[r2SCAN+rVV10] TeSe5 (C2): volumetric mass density = 5.18 g/cm3, energy above the convex hull of competing phases = 1 meV/atom, cohesive energy of the solid = 2.67 eV atom⁻¹
[r2SCAN+rVV10] Tb3Se4 (211) (I-43d, cubic): E_surf = 0.75 J/m2
[PBE0] Ba7Pb(O2)8 (I4mm, tetragonal): mean atomic volume = 16.5 Å^3/atom
[r2SCAN meta-GGA] BaSiP2 (I-42d, tetragonal): bulk modulus K = 58 GPa
[r2SCAN+U+rVV10] MgAl2O4 spinel (100) (Fd-3m, cubic): ionization potential = 6.54 eV
[r2SCAN+rVV10] Y2PtZn16 (R3m, rhombohedral): shear modulus = 54 GPa, modulus of elasticity in tension = 139 GPa
[r2SCAN+rVV10] Hf4ON (20-1) (P2/m, monoclinic): E_surf = 2.27 J/m2
[r2SCAN meta-GGA] TbNi2GeP (I4mm, tetragonal): bulk modulus K = 144 GPa
[r2SCAN+rVV10] Dy2SbSe (Pmmn, orthorhombic): mean atomic volume = 26.2 Å^3/atom
[r2SCAN meta-GGA] Hf2V2C3 (R-3m): formation energy per atom = -0.73 eV atom⁻¹
[HSE06 hybrid DFT] KCuHfS3 (Cmcm, orthorhombic): theoretical E_gap = 1.62 eV [measured: band gap 1.7 eV (powder, diffuse reflectance)]
[G0W0@r2SCAN, before the exciton] LuCl3 (P6_3/mmc, hexagonal): theoretical fundamental gap from G0W0 without electron–hole interaction = 6.50 eV